MACE-MPA-0 (machine-learned potential) gives intermetallic CaPtCdSn (No. 38) (+3% (010) biaxial strain, out-of-plane dimension fixed) a strain energy of 14.78 meV atom⁻¹ and a half-trace of the in-plane stress tensor (compression negative) of 3.202 GPa.
PBEsol predicts that BiP6 (C2/m) (+1.5% uniaxial strain along [001], other dimensions held) has a DOS near EF (about ±0.2 eV) of 0.404 states/eV per atom, a strain energy of 0.701 meV atom⁻¹ and a σ_uniaxial (tensile > 0) of 0.894 GPa.
MACE-MPA-0 (machine-learned potential) predicts that InB2P3 (No. 44) has a cell volume per atom of 15 Å³/atom.
r²SCAN+D3(BJ) predicts that copper zinc tin oxide (Cu2ZnSnO4) (No. 99) (3 GPa) has a cell volume per atom of 13 Å³/atom.
GLLB-SC predicts that zinc sulfide (ZnS) (No. 186) (+1.6% (11-20) biaxial strain, out-of-plane dimension fixed) has a CBM effective mass of 0.20 m₀. In experiments on unstrained ZnS (phase not stated), the electron mass is 0.28 m_e (at Γ).
PET-OMAD-S (machine-learned potential) gives lead silicide (Pb3Si5) (No. 38) ([001], [010] shear strain component = +1.2%) a strain energy of 0.172 meV atom⁻¹ and a shear stress of 0.233 GPa.
PBE predicts that Fe (No. 217) (remark: doubtful) has a cell volume per atom of 12 Å³/atom. Measurements on Fe (Im-3m) find a volume of 11.76 Å³/atom (298 K, diffraction).
WC predicts that tantalum titanium carbide (Ta2TiC3) (No. 164) (remark: doubtful: it includes the strain energy of another functional's geometry) has a formation energy from the elements of -0.8 eV per atom.
PBEsol predicts that barium calcium niobium oxide (BaCaNb2O6) (No. 225) has a lowest ω_opt(Γ) (< 0 if imaginary) of -98.96 cm-1.
HSE06@PBE predicts that BaPbZr2O6 (Pmm2) has a calculated lowest direct band-gap energy E_dir of 5.093 eV.
PET-MAD-S 1.6 (machine-learned potential) gives AlH2F (P4/mmm) a cell volume per atom of 10 Å³/atom.
PBE gives RbMg2AsS (I-4m2) (remark: without LO-TO splitting) an ω_max(Γ) of 397 cm-1.
PBE+U gives lithium vanadium fluoride (Li2VF6) (No. 136) a formation energy from the elements of -3.2 eV per atom.
r²SCAN gives hafnium titanium carbide (Hf3TiC4) (No. 47) a cell volume per atom of 12 Å³/atom.
PBE predicts that SnSiC2 (No. 122) has a second-order elastic constant C33 of 272.6 GPa, a second-order elastic constant C44 of 166.8 GPa, a Voigt-Reuss-Hill Poisson ratio ν_VRH of 0.195, a Vickers hardness (empirical model) of 19.10 GPa, a longitudinal acoustic velocity (polycrystalline average) of 7.853 km s⁻¹ and a vt (polycrystal) of 4.835 km s⁻¹.
GFN1-xTB (tight binding) gives PbGe5C2 (P3m1) (remark: without LO-TO splitting) an ω_max(Γ) of 709 cm-1.